Q: What does rev-vdW-DF2 give for BeCaP₂Te₃Se₃ (P1, no. 1)?
A: The heat of formation is -0.43 eV atom⁻¹.

Task: estimate the DFT-r2SCAN result for Ru₆TaHf₂Sc₃ (Cmmm, no. 65).
Answer: heat of formation -0.76 eV atom⁻¹

Task: estimate the WC result for Rb2AuBi (Cmcm).
Answer: heat of formation -0.41 eV atom⁻¹

Task: estimate the DFT (LDA) result for CrPS₃ (C2/m, no. 12).
Answer: heat of formation -0.52 eV atom⁻¹

Task: estimate the PET-OMat-S (machine-learned potential) result for Ti2W7 (P-3m1).
Answer: heat of formation -0.08 eV atom⁻¹

Q: What does DFT-HSE06 give for GaPd₂ (I4/mcm, no. 140)?
A: The heat of formation is -0.69 eV atom⁻¹.
Experiment gives GaPd2 (Pnma) a formation enthalpy of -193.2 kJ/mol (powder, direct synthesis calorimetry).

Q: What does DFT (LDA) give for C₄Br₆ (C2/m, no. 12) (remark: doubtful: it includes the strain energy of another functional's geometry)?
A: The heat of formation is 0.26 eV atom⁻¹.

Task: estimate the DFT-PBEsol result for GaAl₅Sr₄ (Amm2, no. 38).
Answer: heat of formation -0.23 eV atom⁻¹

Task: estimate the PET-OMat-S (machine-learned potential) result for Pt₄Cr₃ (I4/mmm, no. 139).
Answer: heat of formation -0.14 eV atom⁻¹

Task: estimate the SevenNet-l3i5 (machine-learned potential) result for Sr4In6O12S (I-43m).
Answer: heat of formation -1.86 eV atom⁻¹

Q: What does N12 give for Ni₈Pt (I4/mmm, no. 139) (FM state)?
A: The heat of formation is -0.03 eV atom⁻¹.

Q: What does DFT-r2SCAN give for PtCo₂Fe₉ (P4/mmm, no. 123)?
A: The heat of formation is -0.16 eV atom⁻¹.